crystal  space group  case  lab value  method  remark  result
ordered GaSb0.75P0.25  P-43m  under uniaxial strain of -3% in the [111] direction  -  CHGNet 0.3.0 (machine-learned potential)  -  lowest zone-center optical phonon frequency (negative if imaginary) 46.99 1/cm
Ir  R-3m  -  Ir (Fm-3m): volume 14.15 Å³/atom (diffraction)  DFT-LDA  -  volume 14.0 Å³/atom
TiTa2Si2  P4/mbm  -  -  PET-MAD-S 1.6 (machine-learned potential)  -  isotropic shear modulus μ (Hill approximation) 127.6 GPa; polycrystalline Young's modulus (Hill) 305.8 GPa; elastic constant C11 337.8 GPa; elastic constant C12 82.78 GPa; elastic constant C13 86.69 GPa; elastic constant C33 335.1 GPa
CdPbP2  I-42d  -  -  r²SCAN+SOC  doubtful: it includes the strain energy of another functional's geometry  E_f 0.03 eV/atom
La3In2  I4/mmm  -  -  DFT (PBEsol)  -  volume 30.1 Å³/atom
ordered CdS0.5Te0.5  I-42d  -  -  PET-OMAD-S (machine-learned potential)  -  lowest zone-center optical phonon frequency (negative if imaginary) 38.35 1/cm
ScInBiO2  I4mm  -1.2% biaxial strain in the (001) plane  -  r2SCAN meta-GGA  -  a-axis length 3.687 angstrom; length of lattice vector c 13.22 angstrom; calculated density 7.405 g/cm^3; mean nearest-neighbour distance 2.335 angstrom; minimum first-shell distance around Bi 3.333 angstrom; maximum first-shell bond length around bismuth 3.798 angstrom
YCu4Zn2  I4/mmm  -  -  DFT (PBEsol)  -  electron-phonon resistivity at 300 K 14.2 μΩ cm
ordered Mo0.75W0.25N2  P-6m2  -  -  r2SCAN meta-GGA  -  direction-averaged optical dielectric constant 14.42; mean long-wavelength refractive index 3.798
CsRbLi4F6  Cmmm  -  -  DFT (PBEsol)  -  isotropic shear modulus μ (Hill approximation) 20.34 GPa; polycrystalline Young's modulus (Hill) 53.49 GPa; polycrystalline Poisson's ratio ν (Hill average) 0.315; speed of sound (longitudinal, polycrystalline) 4.392 km/s; speed of sound (shear waves, polycrystal) 2.281 km/s
orthorhombic silver aluminate  -  under uniaxial strain of +4.5% in the [001] direction  unstrained AgAlO2 (orthorhombic β, Pna21): band gap 2.95 eV  PBEsol+D3(BJ)  -  theoretical E_gap 0.77 eV
BaCdSn  P6_3mc  -  -  WC  without LO-TO splitting  highest-frequency Γ mode without LO–TO splitting 148 1/cm
τ-manganese aluminum  P4/mmm  under uniaxial strain of +0.5% in the [100] direction  unstrained MnAl (τ (L1_0), P4/mmm): density 5.2 g/cm³; unstrained MnAl (τ, tetragonally distorted CsCl type, P4/mmm): a = 2.77, c = 3.54 Å  r2SCAN meta-GGA  -  length of lattice vector c 3.637 angstrom; calculated density 5.048 g/cm^3; mean nearest-neighbour distance 2.648 angstrom; minimum first-shell distance around Mn 2.648 angstrom; maximum first-shell bond length around manganese 2.728 angstrom; average lateral strain -0.184 %
ScZrW4  F-43m  -0.75% biaxial strain parallel to (111)  -  PET-OMAD-S (machine-learned potential)  without LO-TO splitting  highest-frequency Γ mode without LO–TO splitting 267 1/cm
Ti2CuAl3  R-3m  -  -  HSE06 hybrid DFT  -  speed of sound (shear waves, polycrystal) 4.486 km/s; Debye temperature (elastic) 596.3 K
CdHg4SeTe4  R3m  +1.5% biaxial strain parallel to (11-20)  -  HSE06 hybrid DFT  -  strain energy 3.307 meV atom⁻¹; average in-plane stress (tensile positive) 1.052 GPa
magnesium boron nitride  P4/mmm  under uniaxial strain of +2% in the [001] direction  -  r²SCANh  -  theoretical smallest direct gap 1.682 eV; strain energy 3.476 meV atom⁻¹; uniaxial stress (tension positive) 5.402 GPa
La2RhZnC  P4/mmm  -  -  DFT (PBEsol)  -  volume 21.4 Å³/atom
Y2CoGa3  Cm  -  -  r2SCAN meta-GGA  -  volume 19.0 Å³/atom
Hg3Zn5S7Se  P3m1  -  -  PET-MAD-S 1.6 (machine-learned potential)  -  volume 22.3 Å³/atom
La2RuAgC  P4/mmm  -  -  LAK  -  E_f -0.34 eV/atom
Zn2Ge2PAs3  C2  -  -  MS1  -  E_f -0.18 eV/atom
CaAg2Se4  I4_1/a  -  -  WC  doubtful: the average over energy may be far from the value at the Fermi level itself, and can even change the other way  DOS within ~0.4 eV of EF 0.340 states/eV per atom
Au2MnGeSe4  I-42m  -  -  SCAN  doubtful: it includes the strain energy of another functional's geometry  E_f -0.22 eV/atom
MgPtPdAu  Pmmm  -  -  rMS-RPBEl  -  theoretical E_gap 0.00 eV
TaPt6Sn  P4/mmm  -  -  r2SCAN meta-GGA  -  theoretical E_gap 0.00 eV
Ba4MgSe5  R-3m  -  -  r2SCAN meta-GGA  -  lowest zone-center optical phonon frequency (negative if imaginary) 38.79 1/cm
Nb4Pt  Fmmm  -  -  DFT-LDA  -  DOS within ~0.4 eV of EF 1.021 states/eV per atom
rhombohedral tungsten disulfide  -  under uniaxial strain of -0.5% in the [11-20] direction  unstrained WS2 (3R, R3m): smallest direct gap 2.06 eV (77 K, A exciton transition energy, exciton binding not added)  r²SCAN0  -  theoretical smallest direct gap 3.131 eV
InAl2P3  I-4m2  -  -  r2SCAN meta-GGA  -  Debye temperature (elastic) 438.3 K
HfRuCoZn  F-43m  -  -  MACE-MPA-0 (machine-learned potential)  without LO-TO splitting  highest-frequency Γ mode without LO–TO splitting 197 1/cm
Cd5OTe4  I-4m2  -  -  SevenNet-l3i5 (machine-learned potential)  -  isotropic shear modulus μ (Hill approximation) 12.33 GPa; polycrystalline Young's modulus (Hill) 33.60 GPa; elastic constant C11 61.31 GPa; elastic constant C12 28.47 GPa; elastic constant C13 35.03 GPa; elastic constant C33 47.24 GPa